Computed values

With r2SCAN+D3(BJ), we obtain for As1 Au1 Ba2 (Fm$\bar{3}$m, cubic) a volume per atom of 31.5 Å3/atom.
With r2SCAN, we obtain for C1 Hf1 Zr1 (Pmn2$_{1}$, orthorhombic) a volume per atom of 16.8 Å3/atom.
Calculations on ordered In$_{0.5}$Al$_{0.5}$P$_{0.75}$As$_{0.25}$ (R3m, rhombohedral) (+3% (0001) biaxial strain) with PET-OMAD-S (machine-learned potential) yield a volume per atom of 24.5 Å3/atom.
With PBEsol, we obtain for TlHfS2Cl (P21/m) (-1.5% uniaxial strain along [010]) a volume per atom of 25.3 Å3/atom.
With HSE06, we obtain for Cu1 N1 V3 (Pm$\bar{3}$m, cubic) a volume per atom of 11.5 Å3/atom.
With r2SCAN, we obtain for Zr2AlC (R-3m) a volume per atom of 17.3 Å3/atom.
With PBEsol, we obtain for ordered Sn$_{0.25}$Ge$_{0.375}$Si$_{0.375}$ (Pm, monoclinic) a volume per atom of 24.3 Å3/atom.
Calculations on S1 Sc1 Se1 Y1 (Cm, monoclinic) with HISS yield a volume per atom of 20.7 Å3/atom.
Calculations on HfNbCN (R3m) with HSE06 yield a volume per atom of 11.4 Å3/atom.
Calculations on Cs1 Hg1 Li1 Te2 (I$\bar{4}$m2, tetragonal) with rSCAN yield a volume per atom of 34.5 Å3/atom.
With HISS, we obtain for Cr1 Ir3 Mn3 V1 (P$\bar{6}$m2, hexagonal) (remark: doubtful: a missing or small moment may come from starting with too little spin, or none) a volume per atom of 12.4 Å3/atom.
With PET-OMAD-S (machine-learned potential), we obtain for B1 Mg3 N3 (P6$_{3}$/m, hexagonal) (P = 9 GPa) a volume per atom of 9.5 Å3/atom. Measurements on B1 Mg3 N3 (P63/mmc) at ambient pressure find a volume of 12.46 Å³/atom (diffraction).
With r2SCAN+D3(BJ), we obtain for O1 Sb2 Se2 (C2/m, monoclinic) a volume per atom of 23.9 Å3/atom.
Calculations on thortveitite-type In2Ge2O7 (C2/m) (+0.5% biaxial strain in the (001) plane) with vdW-DF yield a volume per atom of 14.2 Å3/atom. When unstrained In2Ge2O7 (C2/m) is measured, the volume is 12.54 Å³/atom (diffraction).
Calculations on PtAg3 (Pm-3m) (+2% uniaxial strain along [001]) with LDA yield a volume per atom of 15.7 Å3/atom.
With r2SCAN, we obtain for CsLiMgO2 (C2/m) a volume per atom of 15.3 Å3/atom.
With r2SCAN, we obtain for TaNb3 (P2/m) a volume per atom of 18.0 Å3/atom.
With r2SCAN, we obtain for Ba2 Bi1 O6 (Fm$\bar{3}$m, cubic) a volume per atom of 16.4 Å3/atom.
With rigid-ion Morse (force field), we obtain for ordered Ge$_{0.75}$Sn$_{0.25}$O$_{2}$ (P2/m, monoclinic) a volume per atom of 10.0 Å3/atom.
With r2SCAN, we obtain for AlIrF6 (R-3) a volume per atom of 11.3 Å3/atom.
Calculations on ordered Rb$_{0.75}$K$_{0.25}$I (Cmmm, orthorhombic) with PBEsol yield a volume per atom of 47.1 Å3/atom.
Calculations on wurtzite ZnO (P63mc) (+1.6% biaxial strain in the (11-20) plane) with Tersoff (force field) yield a volume per atom of 12.0 Å3/atom. When unstrained ZnO (P63mc) is measured, the volume is 11.90 Å³/atom (293 K, diffraction).
Calculations on HfNbC2 (R-3m) (+1% biaxial strain in the (11-20) plane) with PBEsol yield a volume per atom of 11.7 Å3/atom.
Calculations on Cu5 Rh1 (P4/mmm, tetragonal) with PET-MAD-S 1.6 (machine-learned potential) yield a volume per atom of 11.9 Å3/atom.
Calculations on Al6 As5 Sb1 (P$\bar{4}$m2, tetragonal) (P = 2 GPa) with TM yield a volume per atom of 23.0 Å3/atom.
Calculations on GeSi4 (I-4m2) (at 1.5 GPa) with HSE06 yield a volume per atom of 20.3 Å3/atom.
Calculations on ordered LiGeAs$_{0.5}$P$_{0.5}$ (Pm, monoclinic) with HSE06 yield a volume per atom of 19.5 Å3/atom.
Calculations on Al1 La1 (Pm$\bar{3}$m, cubic) with HSEsol yield a volume per atom of 26.7 Å3/atom.
With MACE-MPA-0 (machine-learned potential), we obtain for Ba2 Br2 O2 Zn1 (C2/m, monoclinic) a volume per atom of 26.1 Å3/atom.
Calculations on ordered SnSe$_{0.25}$Te$_{0.75}$ (Pmmm, orthorhombic) with vdW-DF3-opt2 yield a volume per atom of 30.9 Å3/atom.
With r2SCAN, we obtain for Sc7GaN8 (Cmmm) a volume per atom of 11.2 Å3/atom.
Calculations on SrZn4 (I4/mmm) with HSE12 yield a volume per atom of 20.3 Å3/atom.